When Au4Ag3CdIn (P-1) (P-1 order with 100% unlike pairs) is calculated with PET-OMat-S (machine-learned potential), the enthalpy of formation is -0.13 eV/atom. We ran GAM on CaHfPb2O6 (F-43m) and found that its enthalpy of formation is -1.73 eV/atom. As measured, unstrained Ni3Co (alloy, Fm-3m) has an ordered moment of 1.9 μB (for Co, neutron diffuse scattering). We ran PBEsol+SOC on Ni3Co (P63/mmc) (+2.4% biaxial strain in the (0001) plane) and found that its density of states within about 0.2 eV of the Fermi energy is 1.623 states/eV per atom, its highest spin moment of any atom is 1.757 μB and its maximum on-site orbital magnetic moment (absolute value) is 0.091 μB. When VFe6Ni7 (P4/mmm) is calculated with r²SCAN, the calculated band gap is 0.00 eV. We ran N12 on Pb2SnZn2Se5 (I4mm) and found that its enthalpy of formation is -0.31 eV/atom. We ran GGA-PBEsol on MgZn4S4Se (Imm2) and found that its mean atomic volume is 20.5 A^3/atom. We ran mTASK on rhombohedral SiBr₃ (R-3) and found that its electron effective mass is 2.48 m0. We ran rSCAN on tetragonal Rb₂SnClBr₅ (I4mm) (remark: doubtful: it includes the strain energy of another functional's geometry) and found that its enthalpy of formation is -1.54 eV/atom. We ran GGA-PBEsol on monoclinic FePTe (P2₁/c) and found that its incompressibility is 144 GPa. When trigonal RbCrVCl₆ (P-31c) is calculated with r²SCAN, the net spin moment is 0.67 μB per atom. When Hf2RuPt3Si4 (P-4m2) (at 15 GPa) is calculated with HSE, the density of states within about 0.2 eV of the Fermi energy is 0.240 states/eV per atom. When triclinic C₁₄H₁₆N₂S₆ (P-1) (at 4 GPa) is calculated with rVV10 (remark: doubtful: the cell isn't fully relaxed), the mean atomic volume is 9.4 A^3/atom. When tetragonal Y₂SiCrO₈ (I-4) (at 6 GPa) is calculated with GGA-PBEsol, the median optical transition energy E_med is 4.914 eV. When rhombohedral BaSrSbI (R3m) is calculated with GGA-PBEsol, the θD from the mean sound velocity is 159.1 K. We ran SevenNet-0 (machine-learned potential) on cubic ZrRuFeGe (F-43m) and found that its mean atomic volume is 14.8 A^3/atom. We ran SevenNet-0 (machine-learned potential) on beta-MoSi₂ (+3% uniaxial strain along [0001]) and found that its strain energy per atom is 1.822 meV/atom and its stress along the uniaxial loading direction (positive for tension) is 1.254 GPa. When Pd2CoNiSb8 (P-1) is calculated with HSE, the mean atomic volume is 21.3 A^3/atom. When orthorhombic CuPt₂IrAl₄ (Cmmm) is calculated with r²SCAN, the crystal density is 11.34 g cm⁻³, the avg. NN distance rNN is 2.597 Å, the lattice parameter a is 6.188 Å, the b lattice parameter is 12.05 Å, the cell length c is 2.962 Å and the ⟨d⟩ from the Ir site to its 8 NNs is 2.599 Å. When rhombohedral Ag₄Co₃IrTe₈ (R-3m) (-3% biaxial strain in the (0001) plane) is calculated with r²SCAN, the strain perpendicular to the (0001) plane is 1.472 %. We ran PET-OMAD-S (machine-learned potential) on triclinic Au₂C₃S₃ (P-1) and found that its GH is 13.19 GPa, its E_VRH is 33.24 GPa, its Poisson's ratio (Voigt–Reuss–Hill average) is 0.261, its polycrystalline longitudinal sound velocity is 2.566 km/s, its transverse wave speed cT in a polycrystalline solid is 1.460 km/s and its θD from the mean sound velocity is 185.6 K. We ran B3LYP on Ge7Si (P-4m2) (-0.8% biaxial strain in the (001) plane) (remark: doubtful: the k-mesh, or the interpolation on it, may be too coarse) and found that its calculated band gap is 1.36 eV. When tetragonal Na₂MnSnTe₄ (P-4) is calculated with r²SCAN (remark: doubtful: it relaxed to a cell whose proportions differ from the given one's by over 8%), the mean atomic volume is 36.8 A^3/atom. When rhombohedral AgAu₃Al₄O₈ (R-3m) is calculated with SevenNet-0 (machine-learned potential), the lowest optical phonon frequency at Γ (imaginary shown as negative) is 60.16 cm-1. We ran HSE on monoclinic C₁₈H₁₉F₂FeN₆O₃S₂ (Cc) (remark: doubtful) and found that its orientationally averaged effective hole mass (harmonic average) is 5.051 m0.